Within DFT-LDA, Ge1 Sb2 Se2 Te2 (space group #166) is found to have an atomic volume of 26.1 Å3/atom.

Within DFT (PBE), Cu3Pt (space group Pm-3m) is found to have an atomic volume of 13.0 Å3/atom.

Within GFN1-xTB (tight binding), Si3 Sn1 (space group #42) is found to have an atomic volume of 25.4 Å3/atom.

Within PBE+D3(BJ), CuZnAsBr (space group R3m) is found to have an atomic volume of 22.5 Å3/atom.

Within PBE+D3(BJ), NbOBrI (space group C2) is found to have an atomic volume of 24.6 Å3/atom.

Within MACE-MPA-0+D3(BJ) (machine-learned potential), Bi1 S1 Sb1 Te2 (space group #8) is found to have an atomic volume of 30.1 Å3/atom.

Within Stillinger-Weber (force field), Cd6 S1 Se4 Te1 (space group #8) is found to have an atomic volume of 28.1 Å3/atom.

Within PET-OMat-S (machine-learned potential), Ge1 Ni1 Pt1 Si1 (space group #4) is found to have an atomic volume of 14.4 Å3/atom.

Within PET-OMat-S+D3(BJ) (machine-learned potential), In6 S1 Se2 Te3 (space group #8) is found to have an atomic volume of 31.8 Å3/atom.

Co1 Fe2 Ni1 (space group #123) was studied in DFT (PBE), where its atomic volume equals 11.3 Å3/atom.

Within optB88-vdW, Hf1 Pt2 S5 Te1 (space group #8) is found to have an atomic volume of 22.2 Å3/atom.

Within DFT (PBEsol), Mg2ZnAl2Si3N8 (space group Pm) is found to have an atomic volume of 10.5 Å3/atom.

Within rev-vdW-DF2, PbGePBr (space group Pmn21) is found to have an atomic volume of 25.6 Å3/atom.

corundum-type dititanium trioxide (space group #167) was studied in AM05, where its atomic volume equals 10.2 Å3/atom. Experimentally, Ti2O3 (R-3c) has a volume of 10.53 Å³/atom (diffraction).

Ag1 Ti2 (space group #139) was studied in MACE-MPA-0 (machine-learned potential), where its atomic volume equals 17.2 Å3/atom.

Within DFT (PBEsol), Ga1 In2 Sb3 (space group #44) is found to have an atomic volume of 32.5 Å3/atom.